First-principles data

evGW0@PBEsol predicts that RbIrS2 in R3m has a calculated bandgap energy of 2.0 eV. r²SCAN gives YNb2Ni2 in I4/mmm a mean density of states in a window of roughly ±0.2 eV centred on EF of 1.371 states/eV per atom. PET-OMat-S (machine-learned potential) predicts that tungsten diarsenide in P6422 (remark: without LO-TO splitting) has a highest optical phonon frequency at Γ of 228 cm^-1. PBEsol+D3(BJ) predicts that silver thiophosphate in Pmn21 has a calculated bandgap energy of 1.0 eV. Experiment gives it an optical gap of 2.43 eV (at room temperature, by diffuse reflectance).